compound; space group; case; method; remark; result; experiment
PdPtSi2; P21/m; -; PET-OMat-S (machine-learned potential); -; lowest optical phonon at the zone centre (negative if imaginary) 44.26 cm⁻¹; -
GaB2N3; C2/m; -; rev-vdW-DF2; -; formation energy -0.75 eV per atom; -
Mo3GeSi5; Cm; -; TPSS; doubtful: it includes the strain energy of another functional's geometry; formation energy -0.50 eV per atom; -
ZrHfO4; P4/mmm; at 10 GPa; MACE-MPA-0 (machine-learned potential); -; lowest optical phonon at the zone centre (negative if imaginary) -163.2 cm⁻¹; -
TiGe2O6; C2; on the lattice of TiSi2O6; PBEsol; without LO-TO splitting; highest zone-center phonon 938 cm⁻¹; -
B6Sb5N; P31m; -; PBE; -; "density 6.031 g/cm³; mean distance to the nearest neighbour 1.973 Å; lattice constant a 6.141 Å; lattice constant c 5.797 Å; mean distance from the Sb site to its 4 nearest neighbours 2.313 Å"; -
Mn3S2Se; I-4m2; spins ferromagnetic; PBE; -; magnetic moment 2.48 μB per atom; -
Ge4S2SeTe; Pm; +2% biaxial strain in the (001) plane; rev-vdW-DF2; doubtful; energy relative to the unstrained cell 4.767 meV/atom; -
perovskite MgGeO3; Pnma; -1.5% uniaxial strain along [001]; MACE-MPA-0 (machine-learned potential); -; volume 9.4 Å³ per atom; unstrained MgGeO3 (C2/c): volume = 10.88 Å³/atom (293 K, diffraction)
SrSnCO; P3m1; -; rev-vdW-DF2; doubtful: the gap is so narrow that the bands may be inverted; hole mass (harmonic mean over directions) 1.429 m_e; -
V-Re-Ir compound VReIr6; P-6m2; -; PET-OMat-S (machine-learned potential); -; bulk modulus 363 GPa; -
YInN2; P4/mmm; -; PBEsol; -; volume 13.6 Å³ per atom; -
Ga4TeSe3; P3m1; +1% uniaxial strain along [0001]; GW (G0W0 from PBE); -; computed smallest direct gap 1.256 eV; -
Al2AsSb; P-4m2; -; PBE; without LO-TO splitting; highest zone-center phonon 348 cm⁻¹; -
AlGaIn2S5O; Cm; -3.6% uniaxial strain along [010], other dimensions held; PBEsol; -; electron effective mass 0.19 electron masses; -
HfTi3O8 (hafnium titanium oxide); Cm; -; r²SCAN; -; computed smallest direct gap 3.044 eV; -
Zr3HfO8 (zirconium hafnium oxide); Pmm2; +2% uniaxial strain along [001]; PBEsol; -; computed band gap 4.16 eV; -
Hf3ZrO8 (hafnium zirconium oxide); P-42m; -2.4% biaxial strain in the (001) plane; PBEsol; -; computed smallest direct gap 4.548 eV; -
HfVN2; P-6m2; +1.2% biaxial strain in the (0001) plane; LDA; -; "density of states within about 0.2 eV of the Fermi level 0.485 states/eV per atom; mean Fermi velocity 3.275 10⁵ m/s; energy relative to the unstrained cell 5.463 meV/atom; mean in-plane stress, positive in tension 7.116 GPa"; -
W-Pt compound WPt; P4/nmm; -; r2SCAN+rVV10; doubtful: it includes the strain energy of another functional's geometry; formation energy -0.17 eV per atom; -
GeSi4C5; Imm2; on the lattice of SnSi4C5; rSCAN; -; computed smallest direct gap 1.780 eV; -
Li4SiGeO6; Cm; -; vdW-DF2; -; electron effective mass 0.64 electron masses; -
ZrHfCN; P4/mmm; -; SevenNet-l3i5 (machine-learned potential); -; volume 12.4 Å³ per atom; -
ZrMo2O8; P-3m1; +1.5% biaxial strain in the (0001) plane, other dimensions held; PBE+D3(BJ); -; "lowest optical phonon at the zone centre (negative if imaginary) 53.12 cm⁻¹; mean electronic relative permittivity 3.949; long-wavelength refractive index (mean over directions) 1.987; birefringence (extraordinary less ordinary index) -0.206"; -